Calculated properties

With PET-OMAD-S (machine-learned potential), we obtain for Ta4Si3Ge [Pmmm] (remark: without LO-TO splitting) a highest optical phonon frequency at Γ of 401 cm-1. Calculations on vacancy-ordered double perovskite Rb2TeCl6 with PBEsol (remark: without LO-TO splitting) yield a highest optical phonon frequency at Γ of 288 cm-1. In experiments on Rb2TeCl6 (Fm-3m), the highest zone-centre phonon is 300 cm⁻¹ (powder, Raman). Calculations on a sheet of CdH2O2 with PET-OMat-S (machine-learned potential) (remark: without LO-TO splitting) yield a highest optical phonon frequency at Γ of 3788 cm-1. Calculations on ordered Ga0.5Al0.5Sb [#115] (pressure: 1 GPa) with PET-OMAD-S (machine-learned potential) (remark: without LO-TO splitting) yield a highest optical phonon frequency at Γ of 330 cm-1. With PBE, we obtain for Li2GeTeO6 [R3] (on the lattice of Li2ZrTeO6) (remark: without LO-TO splitting) a highest optical phonon frequency at Γ of 618 cm-1. Calculations on SnGeO4 [P2/c] (-2.4% biaxial strain in the (100) plane) with r2SCAN (remark: without LO-TO splitting) yield a highest optical phonon frequency at Γ of 815 cm-1. Calculations on InLa [Pm-3m] (on the lattice of ThLa) with r2SCAN (remark: without LO-TO splitting) yield a highest optical phonon frequency at Γ of 78 cm-1. With PBEsol, we obtain for O2 Ti1 [#154] (remark: without LO-TO splitting) a highest optical phonon frequency at Γ of 975 cm-1. Experimentally, O2 Ti1 (rutile, P42/mnm) has a highest zone-centre phonon of 826 cm⁻¹ (Raman-active B2g mode).